First-principles data

Ti₂TaMoSi₄ (Pmm2) | DFT-PBE (remark: doubtful) | cell parameter a: 3.028 angstrom | cell length b: 8.138 angstrom | c-axis length: 4.916 angstrom
B3 titanium monocarbide | MACE-MPA-0 (machine-learned potential) | energy relative to the rock-salt phase: 670.7 meV atom⁻¹
SnGeSiS₆ (Cc), at 1 gigapascals | DFT-PBE | effective mass of electrons: 0.54 m_e
potassium hexafluorobismuthate(V) (P4₂/mcm), at 8 gigapascals | PET-OMat-S (machine-learned potential) | atomic volume: 15.1 A^3/atom [experiment: KBiF6 (P-4c2) at ambient pressure: volume 17.33 Å³/atom (diffraction)]
CdPbS₂ (P4/mmm), at 2 gigapascals | DFT (LDA) | lowest ω_opt(Γ) (< 0 if imaginary): 45.39 cm⁻¹
ZrSSe, nanosheet, both in-plane lattice constants changed by -0.8% | GFN1-xTB (tight binding) | theoretical min. direct gap: 0.754 eV
Cu₂MnSn (Ama2), ε_[100] = +0.5%, uniaxial | PET-OMat-S (machine-learned potential) (remark: not the ground state) | atomic volume: 14.9 A^3/atom [experiment: unstrained Cu2MnSn (Fm-3m): volume 14.72 Å³/atom (diffraction)]
ScAlN2 (P3m1), -3.6% uniaxial strain along [11-20] | GLLB-SC | theoretical band gap E_g: 5.42 eV
disodium peroxide (P6̄2m) | DFT-PBE (remark: doubtful: the cell isn't fully relaxed) | formation energy per atom: -1.05 eV/atom [experiment: formation enthalpy -510.9 kJ/mol for Na2O2, or -1.324 eV/atom (298 K)]
SrCaPt₃O₈ (R3m) | DFT-PBE | atomic volume: 14.1 A^3/atom
alpha-Sn (Fd-3m), -1.5% uniaxial strain along [111] | DFT-PBEsol | theoretical band gap E_g: 0.00 eV [experiment: unstrained Sn (α, Fd-3m): band gap 0.0 eV (0 K)]
ordered ZnSe₀.₂₅Te₀.₇₅ (P3m1) | RPBE (remark: without LO-TO splitting) | maximum zone-center phonon frequency (no LO-TO splitting): 207 cm⁻¹
PbRuO₃ (Pm3̄m), at 5 gigapascals | DFT-PBEsol | total magnetic moment per atom: 0.21 Bohr magnetons per atom
Mg2GeSiN4 (P21) | revTPSS | theoretical min. direct gap: 3.745 eV
Ni4AgAuSn2 (P4/mmm), +1.5% biaxial strain in the (001) plane | DFT-PBE | density of electronic states g(E) within roughly 0.2 eV on either side of the Fermi level: 0.576 states/eV per atom | strain energy: 0.697 meV atom⁻¹ | ⟨σ_∥⟩ (tension positive): 0.662 GPa
Zn₂GeSiN₄ (Pc), ε_[001] = -1.5%, uniaxial | DFT-PBE | cell parameter a: 5.147 angstrom | cell length b: 5.415 angstrom | c-axis length: 8.089 angstrom | calculated density: 5.396 g/cc | average nearest-neighbour interatomic distance: 1.841 angstrom | shortest bond length from N to its first coordination sphere: 1.748 angstrom
Sc₃BTl (Pm3̄m) | DFT-PBE | formation energy per atom: -0.38 eV/atom
TeO3 (R-3c), at 5 GPa | PBE+D3(BJ) | lowest ω_opt(Γ) (< 0 if imaginary): 164.4 cm⁻¹
ferroelectric LN | DFT-PBE | B_0: 103 GPa [experiment: bulk modulus 114.9 GPa (trigonal, single crystal, 293 K, Hill average of single-crystal constants, adiabatic, resonance)]
SrCaZr₂O₆ (I4̄2m) | WC | atomic volume: 13.4 A^3/atom
Hf₄CN₃ (I4/mmm), at 12 gigapascals | DFT-r2SCAN | theoretical band gap E_g: 0.00 eV
ordered Ge₀.₅Si₂.₅N₄ (Pm), ε_[010] = -3%, uniaxial | DFT-PBE | longest N bond length in the first coordination shell: 1.841 angstrom | mean strain normal to the load axis: 0.541 %
Na₂BaMgP₂O₈ (P3̄), (0001)-plane biaxial strain: -2.25%, cell clamped out of plane | DFT-PBE | strain energy: 10.03 meV atom⁻¹ | ⟨σ_∥⟩ (tension positive): -5.585 GPa
CrTiNbN3 (P3m1), -3% biaxial strain in the (0001) plane | PET-OMat-S (machine-learned potential) | atomic volume: 9.5 A^3/atom